| compound | symmetry | system | theory | remark | result | observed |
|---|---|---|---|---|---|---|
| CaRhN(110) slab | P4/mmm | 7.5 Å film | r²SCAN | - | surface energy σ 0.85 J m-2 | - |
| CdCoOS(101) slab | P4/nmm | 10.2 Å film | GGA-PBEsol | - | work function φ 4.85 eV | - |
| ZrTiCoNiGe2 | Pm | - | r²SCAN-L | - | density of states within about 0.4 eV of the Fermi energy 0.716 states/eV per atom | - |
| YNi3Zn2 | Cmmm | La substituting for Y, 1 in 6 | GGA-PBEsol | - | ΔE_sub 0.33 eV | - |
| Sc6Ir5Pt | Cmmm | - | r²SCAN | - | density of states within about 0.4 eV of the Fermi energy 0.306 states/eV per atom | - |
| Zr4SnSe10 | - | atomically thin sheet | HSE | - | ionization potential (IP) 6.28 eV | - |
| LaCuO3 | Pbcm | - | r²SCAN | doubtful | hole eff. mass (directional harmonic avg.) 2.147 m_e | - |
| Nb8Mn5Fe3 | Pm-3m | - | GGA-PBEsol | - | net magnetic moment μ 0.15 Bohr magnetons per atom | - |
| YHBrI | R3m | atomically thin sheet, 2 layers | PET-OMat-S+D3(BJ) (machine-learned potential) | - | cleavage energy 0.28 J m-2 | - |
| Pb4SnSSe4 | I4/m | (100) surface, 9.5 Å film | HSE | - | ionization potential (IP) 4.82 eV | - |
| ordered SrMg0.5Zn0.5(110) slab | P4/mmm | 8.2 Å film | r²SCAN | - | work function φ 2.67 eV | - |
| Ta2WN3 | P-6m2 | - | GGA-PBEsol | - | density of states within about 0.2 eV of the Fermi energy 0.363 states/eV per atom; GH 210.2 GPa; E_VRH 531.5 GPa; elastic tensor component C11 654.9 GPa; elastic tensor component C12 202.8 GPa; elastic tensor component C13 227.7 GPa | - |
| ZrTiTe3(010) slab | P2_1/m | 9.5 Å film | LDA | - | density of states within about 0.2 eV of the Fermi energy 0.596 states/eV per atom | - |
| Pd8CdGa3 | P1 | - | r²SCAN | - | mean Ga–neighbor distance (12 nearest neighbors) 2.822 Å | - |
| ScIrGa | Pnma | - | PET-OMat-S (machine-learned potential) | - | volume 17.3 Å^3/atom | - |
| perovskite ZnGeO3 | Pnma | Mo atom occupying a Ge lattice site, 1 in 8 | r²SCAN | - | calculated energy of the lowest unoccupied state relative to the highest occupied state 0.789 eV | - |
| Pt4Pd3 | Immm | (010) surface, 5.9 Å film | GGA-PBEsol | - | surface energy σ 2.12 J m-2 | - |
| kesterite Cu2ZnGeTe4 | - | Nb atom occupying a Cu lattice site (site 2 of 2), 1 in 8 | SCAN+rVV10 | doubtful: it includes the strain energy of another functional's geometry | ΔE_sub 1.46 eV | - |
| La2Rh3ZnP4 | P-4m2 | Mg atom occupying a Zn lattice site, 1 in 4 | HSE | - | ΔE_sub -0.51 eV | - |
| LaNiCu2(11-20) slab | R3m | 4.1 Å film | vdW-DF3-opt1 | - | calculated energy band gap 0.00 eV | - |
| WMoCr(11-20) slab | P3m1 | 8.6 Å film | GGA-PBEsol | - | surface energy σ 3.34 J m-2 | - |
| Fe2Ir(001) slab | C2/m | 5.8 Å film | r²SCAN+rVV10 | - | work function φ 4.86 eV | - |
| Pt2Te3 | R-3m | Ga atom occupying a Pt lattice site (next to 6 Te), 6.25% Ga | r²SCAN | - | density of states within about 0.4 eV of the Fermi energy 0.309 states/eV per atom | - |
| AgCdInS3(010) slab | Cm | 8.1 Å film | GGA-PBEsol | - | ionization potential (IP) 5.78 eV | - |
| CoIn3 | P4_2/mnm | - | PET-OMat-S (machine-learned potential) | - | volume 21.2 Å^3/atom | volume = 20.68 Å³/atom (diffraction) |
| Ca5InGa2 | I4/mcm | - | r²SCAN | - | density of states within about 0.4 eV of the Fermi energy 0.705 states/eV per atom | - |
| MnFe2Ni | I4/mmm | neutral Fe-on-Ni antisite defect, 36-atom cell | GGA-PBEsol | doubtful | mean outward displacement of first-shell atoms from the defect site -0.009 Å; largest displacement of a host atom 0.013 Å | - |
| Mg2SeTe | P3m1 | - | HSE | - | lattice parameter a 4.399 Å; unit-cell edge length c 7.138 Å; calculated density 3.543 g/cc; mean nearest-neighbour (NN) spacing 2.635 Å; minimum interatomic distance 2.577 Å | - |
| Y8FeSb3TeSe3 | C2/m | - | r²SCAN | - | volume 27.1 Å^3/atom | - |
| Sn3Si5C3Ge5 | Pm | - | HISS | - | density of states within about 0.4 eV of the Fermi energy 0.037 states/eV per atom | - |
| ordered Cd0.5Zn0.5GeO3 | C2/c | - | GGA-PBEsol | - | electron effective mass m* 0.28 m_e | - |
| SnReS4 | Pmma | - | r²SCAN+rVV10 | - | volume 20.3 Å^3/atom | - |